Calculated properties

We ran HSEsol on antiperovskite Sr₃SnO in Pm-3m, #221 and found that its computed band gap is 0.1 eV. We ran r2SCAN on monoclinic Sr₂Ru₃O₈ in C2/m, #12 and found that its volumetric mass density is 5.60 g/cm³, its formation energy ΔE_cp relative to the most competing phases is 39 meV atom⁻¹ and its E_coh per atom is 5.29 eV atom⁻¹. When triclinic Mg₄TiN₄ in P-1, #2 is calculated with r2SCAN+rVV10, the computed band gap is 2.2 eV. When Mg2NF in I41/amd is calculated with r2SCAN+rVV10, the volume is 11 Å³/atom. In experiments on it, the volume is 11.00 Å³/atom (diffraction). When orthorhombic HfTi₂C₃ in Immm, #71 is calculated with r2SCAN, the total magnetic moment per atom is 0.0 μB/atom. When the monoclinic Mo₂SbS₂(10-1) surface in P2₁/m, #11 is calculated with RPBE (remark: on (10−1), nearest to Mo and Sb), the DFT-RPBE H₂O dissociation barrier starting from the gas-phase molecule is 1.21 eV, the RPBE energy barrier for H₂O dissociation from the molecularly adsorbed state is 1.49 eV, the transition-state energy E_TS for dissociative adsorption of H₂O with the RPBE functional is 1.21 eV and the RPBE dissociative adsorption energy of H₂O (adjacent fragments) is 0.66 eV. We ran BEEF-vdW, on RPBE's structures on the orthorhombic NbIr(100) surface in Pmma, #51 and found that its adsorption energy ΔE_H calculated with the BEEF-vdW functional is -0.68 eV. When trigonal ordered Mg₀.₈Cd₀.₂Te in P3m1, #156 is calculated with DD-RSH-CAM with spin-orbit coupling, the computed band gap is 2.9 eV. We ran HSE06 on hexagonal Ca₃AsP₂ in P-62m, #189 and found that its computed smallest direct band-gap energy E_g,dir is 1.71 eV, its computed E_g^SOC is 0.86 eV, its volumetric mass density is 2.85 g/cm³ and its formation energy ΔE_cp relative to the most competing phases is 10 meV atom⁻¹. When costibite cobalt sulfoantimonide in Pmn2₁, #31 is calculated with r2SCAN+rVV10, the volume is 17 Å³/atom. In experiments on CoSbS (Pmn21), the volume is 17.15 Å³/atom (diffraction). When the hexagonal Zr₆NiGa₂(11-20) surface in P-62m, #189 is calculated with the study of adsorption in HSE06+D4 (starting from r2SCAN's structures), the hydrogen adsorption energy E_ads at the HSE06-D4 level is -1.38 eV, the nitrogen adsorption energy E_ads at the HSE06-D4 level is -3.55 eV and the E_ads(H) − E_ads(N) (HSE06+D4) is 2.16 eV. When the trigonal SbTe₂(20-21) surface in P-3m1, #164 is calculated with rev-vdW-DF2, the workfunction is 4.7 eV.